{"compound": "Ruddlesden–Popper O10Sr4Ti3", "method": "SevenNet-0 (machine-learned potential)", "volume [Å³ per atom]": 13.0}
{"compound": "double perovskite strontium copper tungstate", "method": "MACE-MPA-0 (machine-learned potential)", "volume [Å³ per atom]": 12.9, "observed": "volume 12.32 Å³/atom (diffraction)"}
{"compound": "S2SnTa", "space_group": "P6_3/mmc, #194", "system": "under biaxial strain of +1% in the (0001) plane", "method": "PET-MAD-S 1.6 (machine-learned potential)", "volume [Å³ per atom]": 21.5, "observed": "unstrained S2SnTa (P63/mmc): volume 20.49 Å³/atom (diffraction)"}
{"compound": "K3Ta2NbS9", "space_group": "P4/mmm", "method": "MACE-MPA-0 (machine-learned potential)", "volume [Å³ per atom]": 23.2}
{"compound": "InNaS2", "space_group": "R-3m, #166", "system": "under biaxial strain of +1.2% in the (0001) plane", "method": "DFT (PBE)", "volume [Å³ per atom]": 21.9, "observed": "unstrained InNaS2 (R-3m): volume 20.76 Å³/atom (diffraction)"}
{"compound": "PdAu2In", "space_group": "P3m1", "system": "at 8 GPa", "method": "MACE-MPA-0 (machine-learned potential)", "volume [Å³ per atom]": 17.5}
{"compound": "PdNi3Si4", "space_group": "Pm", "system": "-3% biaxial strain in the (001) plane", "method": "PET-OMat-S (machine-learned potential)", "volume [Å³ per atom]": 12.5}
{"compound": "AuOSeY", "space_group": "R3m, #160", "method": "DFT (PBEsol)", "volume [Å³ per atom]": 18.5}
{"compound": "AlIn3Sb4", "space_group": "Pmmm, #47", "method": "PET-MAD-S 1.6 (machine-learned potential)", "remark": "doubtful: it relaxed to a cell whose proportions differ from the given one's by over 8%", "volume [Å³ per atom]": 27.3}
{"compound": "indium metal", "space_group": "Fm-3m, #225", "method": "DFT (LDA)", "volume [Å³ per atom]": 24.8, "observed": "In (I4/mmm): volume 26.02 Å³/atom (diffraction)"}
{"compound": "Ge2TaZr", "space_group": "Pmm2, #25", "system": "uniaxial [010] strain of -1.6%", "method": "PET-OMAD-S (machine-learned potential)", "volume [Å³ per atom]": 17.6}
{"compound": "ZrAlB4", "space_group": "Pmmm", "system": "+2% biaxial strain in the (001) plane", "method": "DFT (LDA)", "volume [Å³ per atom]": 9.3}
{"compound": "Ge5Si3Sn2", "space_group": "R3m, #160", "system": "uniaxial [0001] strain of -1.5%", "method": "DFT (PBE)", "volume [Å³ per atom]": 24.8}
{"compound": "LiMg2", "space_group": "P6_3/mmc, #194", "system": "uniaxial [0001] strain of -2%", "method": "PET-OMat-S (machine-learned potential)", "volume [Å³ per atom]": 21.3}
{"compound": "O6Sc2SnSr", "space_group": "R32, #155", "method": "MACE-MPA-0 (machine-learned potential)", "volume [Å³ per atom]": 13.4}
{"compound": "RuRh", "space_group": "R-3m", "system": "-0.75% biaxial strain in the (11-20) plane", "method": "revTPSS", "volume [Å³ per atom]": 13.4}